Computed values

- VNbO4 in Pbcn: PBE total magnetic moment per atom 0.33 μB per atom
- GdOs3Pb2 in P6/mmm, P = 3 GPa: PBEsol mean density of states in a window of roughly ±0.2 eV centred on EF 1.257 states/eV per atom, spin polarisation near the Fermi level 5.77 %, largest local magnetic moment (spin contribution) 6.754 Bohr magnetons
- LaYAl2O6 in I-42m, +0.8% uniaxial strain along [100]: PBE+rVV10L calculated direct band gap 3.676 eV
- neighborite (NaMgF3), +1.5% (001) biaxial strain: PBEsol0 calculated band gap 9.88 eV
- HfSnSi2O8 in P2, +1% (010) biaxial strain: r2SCAN volume per atom 11.0 Å^3/atom
- Y2GeSiO7 in C2/m: PBEsol (remark: doubtful) directionally averaged hole effective mass (harmonic mean) 2.774 m₀
- ZnWO3 in R-3c, +1.5% uniaxial strain along [11-20]: PBE calculated band gap 0.00 eV
- Hg2ZnTe3 in Imm2, +1.5% biaxial strain in (010), no Poisson relaxation: Stillinger-Weber (force field) strain energy 4.563 meV atom⁻¹, average in-plane normal stress (+ tensile, − compressive) 1.498 GPa
- scheelite-type AgReO4, +3.6% (100) biaxial strain: PBEsol electron band mass 1.01 m₀
- LaBaAlTiO6 in F-43m: r2SCAN (remark: doubtful) directionally averaged hole effective mass (harmonic mean) 1.082 m₀
- ordered W0.75Mo0.25S2 in Imm2, +1% (010) biaxial strain: PBE+D3(BJ) volume per atom 17.7 Å^3/atom
- LiH2N in P42/ncm: PBE+D3(BJ) volume per atom 7.0 Å^3/atom; vs experimental value: LiH2N (I-4): volume = 8.13 Å³/atom (diffraction)
- Cd4Ni2O7 in Cmce: PBE+U lattice constant a 12.23 Å, b-axis lattice constant 5.412 Å, c-axis lattice parameter 9.763 Å
- TiMoN in R3m: PBE mean density of states in a window of roughly ±0.2 eV centred on EF 0.566 states/eV per atom, ⟨vF⟩ 3.661 10⁵ m/s, free-carrier plasma energy averaged over all directions 4.183 eV, Drude ħω_p (ab-plane component) 4.237 eV, Drude ħω_p (c-axis component) 4.072 eV, direction-averaged ρλ 11.49 10⁻¹⁶ Ω m²
- t-ZrO2: PBE calculated band gap 4.04 eV; vs experimental value: band gap = 5.8 eV (tetragonal)
- L12 AuCu3: PET-OMAD-S (machine-learned potential) incompressibility 151 GPa; vs experimental value: bulk modulus = 152 GPa
- SrZn2Sb2 in P-3m1: PET-MAD-S 1.6 (machine-learned potential) volume per atom 27.2 Å^3/atom; vs experimental value: volume = 27.06 Å³/atom (diffraction)
- ordered GaP0.375As0.625 in P2: LAK calculated direct band gap 1.946 eV
- MoRh3 in Pm-3m: PBEsol C44 201.7 GPa, polycrystalline Poisson's ratio ν (Hill average) 0.265, longitudinal wave speed cL in a polycrystal 6.600 km s⁻¹, shear sound speed (polycrystalline) 3.735 km s⁻¹, Debye temperature derived from elastic moduli 515.2 K
- TiSnS3Se in P3m1, +1.6% (0001) biaxial strain: LDA strain energy 5.033 meV atom⁻¹, average in-plane normal stress (+ tensile, − compressive) 2.449 GPa
- VHfAs2Cl2 in P2/m, P = 0.5 GPa: PBEsol total magnetic moment per atom 0.15 μB per atom
- NbMnCoIn in F-43m: PBEsol density of states at the Fermi level 0.218 states/eV per atom, ⟨vF⟩ 1.596 10⁵ m/s, Hill-averaged shear modulus GH 91.43 GPa, modulus of elasticity (Hill average) 238.7 GPa, C11 312.5 GPa, C12 150.6 GPa
- InBN2 in P-4m2: revPBE Debye temperature derived from elastic moduli 625.9 K
- ordered Hf0.25Zr0.75Se2 in R-3m: PBEsol (remark: doubtful) mean density of states in a window of roughly ±0.4 eV centred on EF 0.355 states/eV per atom
- Ge2SSe in Pmc21: r2SCAN+rVV10 calculated band gap 1.06 eV; vs experimental value: Ge2SSe (alloy, Pnma): band gap = 1.28 eV (optical absorption)
- SnPtS2Se2, two-dimensional (2D) nanosheet, in-plane εxx = εyy = +2.4%: PET-MAD-S 1.6 (machine-learned potential) strain energy 13.26 meV atom⁻¹, mean in-plane stress (σxx + σyy)/2 (negative in compression) 2.148 N/m
- PdSeS in Pca21: rev-vdW-DF2 softest optical mode frequency at q = 0 (negative if unstable) 26.68 cm⁻¹
- L11 NiCu, P = 2 GPa: PBEsol density of states at the Fermi level 0.772 states/eV per atom, ⟨vF⟩ 3.921 10⁵ m/s
- Cr2Tl in I4/mmm: SevenNet-0 (machine-learned potential) softest optical mode frequency at q = 0 (negative if unstable) 85.59 cm⁻¹
- TaSi2C2Sn in Imm2: MACE-MPA-0 (machine-learned potential) volume per atom 14.8 Å^3/atom
- CuO in P63/mmc: LDA E_f -0.47 eV per atom; vs experimental value: CuO (tenorite, C2/c): formation enthalpy = -157.3 kJ/mol (298 K)
- BePtSe3 in Cmcm, P = 4 GPa: PET-OMat-S (machine-learned potential) volume per atom 20.2 Å^3/atom